Simulation summary

crystal  symmetry  system  method  remark  result  measured
ordered Hg0.8Mg0.2Te  Imm2  -  LDA  -  mass density 7.282 g/cm3; mean nearest-neighbour distance 2.780 Å; a 4.573 Å; lattice parameter b 22.76 Å; cell parameter along the c axis 6.417 Å; mean distance between the magnesium site and the 4 closest atoms 2.765 Å  -
vacancy-ordered double perovskite PbCs2Cl6  Fm-3m  under 6 GPa pressure  PET-OMat-S (machine-learned potential)  -  volume 26.5 Å^3/atom  PbCs2Cl6 (Fm-3m) at ambient pressure: volume 31.57 Å³/atom (diffraction)
NbHfCN  R3m  ε_[1-100] = +1.5%, uniaxial  CHGNet 0.3.0 (machine-learned potential)  -  E_strain 1.359 meV/atom; uniaxial tensile stress (negative in compression) 2.484 GPa  -
ordered ReSSe0.25Te0.75  Pm  -  PBE  doubtful: it includes the strain energy of another functional's geometry  enthalpy of formation -0.16 eV/atom  -
ReMo3S6Se2  P3m1  -  r²SCAN  -  net magnetization 0.07 μ_B/atom  -
SiO2  C2  -  revPBE  doubtful  hole effective mass mh* harmonically averaged over directions 4.578 m_0  -
ordered In0.5Al0.5Bi  Pmmm  -  PBE  -  electronic density of states near the Fermi level (within about 0.2 eV) 0.446 states/eV per atom; average Fermi velocity 9.688 10⁵ m/s  -
murdochite-type MnNi6O8  Fm-3m  -1.5% [110] uniaxial strain, lateral dimensions fixed  PBE  not the ground state  mean nearest-neighbour distance 2.004 Å; minimum first-shell coordination distance d_min of Ni 2.083 Å; d_max from Ni to its first coordination shell 2.106 Å  -
Si  Pm-3m  -  PBE+D3(BJ)  -  volume 15.5 Å^3/atom  Si (Fd-3m): volume 20.02 Å³/atom (diffraction)
RuCoNiSi6  P3m1  +3% biaxial strain in the (0001) plane  MACE-MPA-0 (machine-learned potential)  -  volume 14.2 Å^3/atom  -
HgCuAgI4  P222  (001) in-plane biaxial strain of +1%  PET-MAD-S 1.6 (machine-learned potential)  -  volume 36.1 Å^3/atom  -
AlGaO3  R3c  +2.4% biaxial strain in the (0001) plane  r²SCAN  -  volume 9.3 Å^3/atom  -